DFT-PBE run on rhombohedral Al2YLaO6 in R32, -2.4% [0001] uniaxial strain, lateral dimensions fixed finished: calculated lowest direct bandgap = 4.484 eV
HSE06@PBE run on hexagonal Ta3Al3N8 in P-6, P = 15 GPa finished: calculated lowest direct bandgap = 2.951 eV
DFT-HSE06 run on hexagonal boron nitride finished: calculated lowest direct bandgap = 4.853 eV [expt.: BN (hexagonal (h-BN), P63/mmc): smallest direct gap 6.4 eV (film, 300 K, photocurrent spectroscopy)]
GLLB-SC run on defect chalcopyrite zinc indium selenide, (001) plane strained biaxially by +1.5% finished: calculated lowest direct bandgap = 2.026 eV [expt.: unstrained ZnIn2Se4 (thiogallate, I-4): smallest direct gap 1.82 eV (300 K, optical)]